Ga4NP2As [R3m] by DFT (PBE) => mean atomic volume 19 A^3/atom
GaAlCO [P3m1], at 10 GPa by RPBE => mean atomic volume 12 A^3/atom
rhombohedral FeCoAl$_2$As$_2$ [R$\bar{3}$m, #166], +2% (11$\bar{2}$0) biaxial strain by DFT (PBE) => calculated band-gap energy 0.0 eV
rhombohedral CsTlPtCl$_3$Br$_3$ [R3m, #160] by DFT (PBE) (remark: without LO-TO splitting) => maximum zone-center phonon frequency (no LO-TO splitting) 300 cm-1
SnGe [F-43m] by DFT (PBE) => Voigt–Reuss–Hill shear modulus 29.08 GPa, Young's modulus E in the Hill approximation 71.96 GPa, E − E$_{WZ}$ -16.62 meV/atom, Poisson's ratio from the Hill-averaged bulk and shear moduli 0.237, Vickers hardness H$_V$ from an empirical formula 4.392 GPa, isotropic aggregate V$_P$ 3.992 km/s
Ge5C [P-62m], +2% biaxial strain in the (0001) plane, other dimensions held by DFT (PBE) => average nearest-neighbour interatomic distance 2.135 Å, distance from germanium to the closest atom in its first coordination shell 2.097 Å, largest Ge–ligand distance in the first coordination shell 2.534 Å
monoclinic TaPtS$_4$ [P2/m, #10], using the VPtS$_4$ cell parameters by PBE+D3(BJ) => mean density of states in a window of roughly ±0.2 eV centred on E$_F$ 0.575 states/eV per atom
orthorhombic Ga$_3$AsSb$_2$ [Imm2, #44], +2.4% (001) biaxial strain by MACE-MPA-0 (machine-learned potential) => energy difference ΔE with respect to the unstrained lattice 6.387 meV/atom, average of the two in-plane principal stresses (tension taken as positive) 1.503 GPa
monoclinic Pt$_4$PdNi$_3$Si$_8$ [Pm, #6] by DFT-LDA => lattice constant a 5.393 Å, b lattice parameter 3.455 Å, unit-cell edge length c 11.61 Å, mass density 9.881 g/cc, average nearest-neighbour interatomic distance 2.335 Å, conventional unit cell angle β 90.21 °
rock-salt LuSe [Fm-3m] by DFT (PBE) => formation energy -1.6 eV per atom
alpha-Ta2C [P-3m1], +1% biaxial strain in the (0001) plane by WC => mean density of states in a window of roughly ±0.2 eV centred on E$_F$ 0.242 states/eV per atom
monoclinic Na$_2$Be$_2$O$_3$ [P2$_1$/c, #14] by CHGNet 0.3.0 (machine-learned potential) => minimum optical phonon frequency ω$_{min}$ at the Γ point (imaginary modes negative) 115.7 cm-1
trigonal NbVS$_2$Se$_2$ [P3m1, #156], under 1.5 GPa by LDA (VWN) => magnetization M 0.1 μB per atom
tetragonal TiAlRu$_2$ [P4/mmm, #123] by DFT (PBEsol) => mass density 8.418 g/cc, average nearest-neighbour interatomic distance 2.604 Å, lattice constant a 3.019 Å, unit-cell edge length c 5.995 Å, mean distance between the aluminum site and the 14 closest atoms 2.776 Å
trigonal MgZnSe$_2$ [P3m1, #156] by DFT (PBE) => formation energy -1.0 eV per atom
cubic Ga$_4$As$_3$P [P$\bar{4}$3m, #215] by HSE03 => calculated band-gap energy 1.5 eV; vs experiment: Ga4As3P (alloy, F-43m): band gap = 1.72 eV (film, photoluminescence)
tetragonal Ba$_3$Zr$_2$TiO$_9$ [P4/mmm, #123] by DFT (PBEsol) => mean atomic volume 14 A^3/atom
cubic CoPd$_3$ [Pm$\bar{3}$m, #221] by DFT (PBEsol) => spin polarisation of the electronic states near the Fermi level -64.99 %, largest local spin magnetic moment μ$_{spin}$ 2.036 μ_B; vs experiment: CoPd3 (phase not stated): ordered moment = 2 μB (for Co, neutron diffraction)
SiC [P63/mmc] by r2SCAN meta-GGA => mean density of states in a window of roughly ±0.2 eV centred on E$_F$ 0.076 states/eV per atom, energy relative to the P3m1 phase 860.7 meV/atom
tetragonal LuScAl$_2$O$_6$ [I$\bar{4}$2m, #121] by MACE-MPA-0 (machine-learned potential) => mean atomic volume 10 A^3/atom
rhombohedral Cs$_2$FCl [R$\bar{3}$m, #166] by vdW-DF-cx => minimum optical phonon frequency ω$_{min}$ at the Γ point (imaginary modes negative) 54.41 cm-1
B2 RuAl [Pm-3m], +2% biaxial strain in the (111) plane by DFT (PBEsol) => minimum optical phonon frequency ω$_{min}$ at the Γ point (imaginary modes negative) 289.4 cm-1
tetragonal HfZrSe$_4$ [I$\bar{4}$m2, #119], uniaxial strain ∥ [001]: -3% by DFT (PBE) (remark: without LO-TO splitting) => maximum zone-center phonon frequency (no LO-TO splitting) 208 cm-1
orthorhombic La$_2$Co$_3$ [Cmce, #64] by DFT (PBEsol) => magnetization M 0.3 μB per atom
rock salt zirconium(III) nitride [Fm$\bar{3}$m, #225] by revPBE => mean atomic volume 12 A^3/atom; vs experiment: volume = 11.99 Å³/atom (diffraction)
tetragonal Cs$_2$RbI$_3$ [I4/mmm, #139] by SevenNet-l3i5 (machine-learned potential) => Voigt–Reuss–Hill shear modulus 2.51 GPa, Young's modulus E in the Hill approximation 6.81 GPa, elastic modulus C$_{11}$ 11.49 GPa, elastic modulus C$_{12}$ 9.86 GPa, elastic modulus C$_{13}$ 2.57 GPa, elastic modulus C$_{33}$ 18.78 GPa
tetragonal AuHF$_2$ [P4/mmm, #123] by DFT (PBE) => calculated band-gap energy 0.0 eV
orthorhombic Ni$_2$AlAs [Pmn2$_1$, #31] by r2SCAN meta-GGA => mean atomic volume 13 A^3/atom
orthorhombic Hf$_2$ZrVO$_8$ [Cmmm, #65], -2.4% (001) biaxial strain by DFT (PBEsol) => calculated band-gap energy 0.0 eV
orthorhombic CoCu [Cmmm, #65] by DFT-LDA => magnetization M 0.8 μB per atom
paraelectric lithium metaniobate, under uniaxial strain of +3% in the [1$\bar{1}$00] direction, other dimensions fixed by optB88-vdW (remark: doubtful) => m$_e$* 0.55 m0
tetragonal GaSn [I$\bar{4}$m2, #119] by PET-MAD-S 1.6 (machine-learned potential) => minimum optical phonon frequency ω$_{min}$ at the Γ point (imaginary modes negative) 51.81 cm-1